DFT results

r2SCAN run on BaLaMg2 (P4/mmm) (remark: without LO-TO splitting) finished: highest-frequency Γ mode without LO–TO splitting = 185 1/cm
PET-OMat-S (machine-learned potential) run on V3Mo5 (P4/mmm) (remark: without LO-TO splitting) finished: highest-frequency Γ mode without LO–TO splitting = 294 1/cm
HSE06 run on AgIrTi₄ (No. 123) (remark: without LO-TO splitting) finished: highest-frequency Γ mode without LO–TO splitting = 369 1/cm
PBEsol run on Hg2Zn3S2Te3 (Imm2), +2% uniaxial strain along [100] (remark: without LO-TO splitting) finished: highest-frequency Γ mode without LO–TO splitting = 261 1/cm
PBEsol run on Zn₂Ba₃Sb₄ (No. 12) (remark: without LO-TO splitting) finished: highest-frequency Γ mode without LO–TO splitting = 176 1/cm
PBEsol run on Sn2Ge7Si3 (P3m1) (remark: doubtful: differences from other cells or methods may come from unequal k-meshes, smearings or other settings; without LO-TO splitting) finished: highest-frequency Γ mode without LO–TO splitting = 445 1/cm
PET-OMAD-S (machine-learned potential) run on Ag₂MgTe₂ (No. 164) (remark: without LO-TO splitting) finished: highest-frequency Γ mode without LO–TO splitting = 194 1/cm
PET-OMAD-S (machine-learned potential) run on CuTi₆Te₂ (No. 189) (remark: without LO-TO splitting) finished: highest-frequency Γ mode without LO–TO splitting = 292 1/cm
PBEsol run on ZnMo₂Ti₃ (No. 123) (remark: without LO-TO splitting) finished: highest-frequency Γ mode without LO–TO splitting = 286 1/cm
rev-vdW-DF2 run on rock-salt InSe (No. 225), ε_[001] = +3%, uniaxial (remark: without LO-TO splitting) finished: highest-frequency Γ mode without LO–TO splitting = 109 1/cm; vs measured: unstrained InSe (gamma (layered), R3m): highest zone-centre phonon = 227 cm⁻¹ (Raman)
r2SCAN run on ordered Rb₀.₅Na₁.₅Te (No. 164), keeping the RbAg₃Te₂ lattice (remark: without LO-TO splitting) finished: highest-frequency Γ mode without LO–TO splitting = 352 1/cm
r2SCAN run on Cd₃Pt (No. 123) (remark: without LO-TO splitting) finished: highest-frequency Γ mode without LO–TO splitting = 148 1/cm
r2SCAN+D3(BJ) run on TiHf₂Se₄Te₂ (No. 156), under +2.25% shear between [112̄0] and [0001] (remark: without LO-TO splitting) finished: highest-frequency Γ mode without LO–TO splitting = 286 1/cm
HSE06 run on Zn₂AuBaSi (No. 107) (remark: without LO-TO splitting) finished: highest-frequency Γ mode without LO–TO splitting = 265 1/cm
r2SCAN run on Ca3Zn2Ga (P4/mmm), +1% biaxial strain in the (100) plane (remark: without LO-TO splitting) finished: highest-frequency Γ mode without LO–TO splitting = 176 1/cm
PBEsol run on Ca2AlVO6 (Fm-3m) (remark: without LO-TO splitting) finished: highest-frequency Γ mode without LO–TO splitting = 870 1/cm
PET-OMat-S (machine-learned potential) run on CrSc₂S₄ (No. 12) (remark: without LO-TO splitting) finished: highest-frequency Γ mode without LO–TO splitting = 309 1/cm
HSE06 run on Al₂AuNb (No. 123), +2% biaxial strain parallel to (100) (remark: without LO-TO splitting) finished: highest-frequency Γ mode without LO–TO splitting = 321 1/cm
r2SCAN run on TeSe3O (P1), +2% biaxial strain in the (010) plane (remark: without LO-TO splitting) finished: highest-frequency Γ mode without LO–TO splitting = 699 1/cm
r2SCAN run on Mn₃Ir₃CrV (No. 187), ε_[112̄0] = +2%, uniaxial (remark: without LO-TO splitting) finished: highest-frequency Γ mode without LO–TO splitting = 277 1/cm
PBEsol run on Mo₂O₃ (No. 167), ε = +1.5% along [112̄0], all other strain components zero (remark: without LO-TO splitting) finished: highest-frequency Γ mode without LO–TO splitting = 707 1/cm
MACE-MPA-0 (machine-learned potential) run on ZnLaSbN (No. 160) (remark: without LO-TO splitting) finished: highest-frequency Γ mode without LO–TO splitting = 481 1/cm
Stillinger-Weber (force field) run on ordered Hg₀.₅Zn₀.₅S (No. 33), -1% biaxial strain parallel to (001) (remark: without LO-TO splitting) finished: highest-frequency Γ mode without LO–TO splitting = 449 1/cm
r2SCAN+rVV10 run on Bi₂SrS₄ (No. 166) (remark: without LO-TO splitting) finished: highest-frequency Γ mode without LO–TO splitting = 270 1/cm